Calculated properties

1. cubic PdCdK2F6 [Fm-3m]: r²SCAN computed smallest valence-to-conduction band separation at the same k-point 1.80 eV
2. hexagonal VB2 [P6_3/mmc]: PBE V/N 8.3 Å^3/atom; vs observed: VB2 (P6/mmm): volume = 7.82 Å³/atom (diffraction)
3. Ba5OTe4 [P4/nmm]: HSE06 computed smallest valence-to-conduction band separation at the same k-point 2.41 eV
4. rhombohedral Zn2Lu3P3S2 [R3m]: r²SCAN+rVV10 formation energy per atom -1.47 eV atom⁻¹
5. RbMnBr2Cl2 [R-3]: PBE formation energy per atom -1.20 eV atom⁻¹
6. rhombohedral CsZn2BO3F2 [R32]: HSE06 computed smallest valence-to-conduction band separation at the same k-point 5.90 eV, mass density 3.62 g/cm^3, signed distance to the hull of all other phases (positive above) -18 meV per atom
7. murdochite-type Cu6PbO8: HSE06 computed smallest valence-to-conduction band separation at the same k-point 1.87 eV
8. Sr2CuTeO6 [I4/m]: constrained RPA (on PBEsol's bands without spin) cRPA Hubbard U for the frontier d bands 1.9 eV, frontier d-band interaction-to-bandwidth ratio U/W (cRPA) 2.96, energy cost of moving an electron between two ions divided by the hopping broadening of its orbitals 3.06
9. Rb4N5(N3)I2 [Pmm2]: r²SCAN+rVV10 computed band gap Eg 3.68 eV
10. orthorhombic BiSbS3 [Pnma]: HSE06 computed band gap Eg 1.71 eV
11. orthorhombic Ru2YCaO6 [Imm2]: r²SCAN V/N 11.6 Å^3/atom
12. hexagonal AlNi2Si [P6_3/mmc], compare: mixture: RPBE electronic band gap from the Hammer–Hansen–Nørskov (RPBE) functional 0.00 eV
13. tetragonal GaTlSe2 [I4/mcm]: r²SCAN+rVV10 mass density 6.94 g/cm^3, signed distance to the hull of all other phases (positive above) -81 meV per atom, cohesive energy per atom 3.37 eV atom⁻¹; vs observed: density = 6.72 g/cm³ (TlSe type, high-pressure form II, directly measured density)
14. MnTaO3F [Pc]: r²SCAN+U V/N 12.1 Å^3/atom
15. orthorhombic WCa2PN5 [Ima2]: G0W0@r²SCAN, before the exciton computed G₀W₀ quasiparticle gap (excitonic effects neglected) 1.82 eV
16. orthorhombic CrCsO2 [Pna2_1]: r²SCAN+U+rVV10 mass density 4.95 g/cm^3, signed distance to the hull of all other phases (positive above) 175 meV per atom
17. monoclinic AuPO3 [Cc]: HSE06 formation energy per atom -1.49 eV atom⁻¹
18. tetragonal UThTe [P4mm]: r²SCAN+rVV10 largest local moment 1.58 μB, saturation magnetisation μ_0M_s 0.00 T, absolute spin polarisation at the Fermi level 6 %, FM stabilisation energy against the most favourable competing order -29 meV per magnetic atom
19. orthorhombic RhCs2S2 [Ibam]: r²SCAN+rVV10 net magnetic moment μ 0.00 μ_B/atom
20. hexagonal BeOs3Ta3Si2 [P-62m]: r²SCAN V/N 14.0 Å^3/atom
21. NaNbO2F2 [P21/c]: an optimally tuned hybrid with spin-orbit coupling computed band gap Eg 5.95 eV
22. hexagonal CsSbF6 [P6_322]: r²SCAN net magnetic moment μ 0.00 μ_B/atom
23. monoclinic FeCuCl6 [P2/c]: r²SCAN+rVV10 largest local moment 3.96 μB, saturation magnetisation μ_0M_s 0.46 T
24. orthorhombic GeF2 [Pbcn]: HSE06 computed band gap Eg 4.89 eV
25. monoclinic AgCs3Cl4 [C2]: r²SCAN computed band gap Eg 2.64 eV
26. orthorhombic BiCaO2I [Cmcm]: r²SCANh formation energy per atom -1.99 eV atom⁻¹
27. tetragonal Co2P [P4/nmm]: r²SCAN V/N 10.8 Å^3/atom; vs observed: Co2P (Pnma): volume = 10.92 Å³/atom (diffraction)
28. orthorhombic PbPt3Cs [Pmmn]: r²SCAN formation energy per atom -0.18 eV atom⁻¹
29. tetragonal TaNiSr2O6 [I4/m]: r²SCAN+U mass density 7.03 g/cm^3, signed distance to the hull of all other phases (positive above) 31 meV per atom, D(EF) 0.08 per eV per atom
30. trigonal Ta2S [P-3m1]: r²SCAN+rVV10 V/N 18.6 Å^3/atom; vs observed: Ta2S (Pbcm): volume = 17.35 Å³/atom (diffraction)
31. rhombohedral Pu3Na5O12 [R-3]: r²SCAN mass density 6.23 g/cm^3, signed distance to the hull of all other phases (positive above) 15 meV per atom, cohesive energy per atom 4.88 eV atom⁻¹
32. trigonal VLu5K6O12 [P-3m1]: r²SCAN+U V/N 14.8 Å^3/atom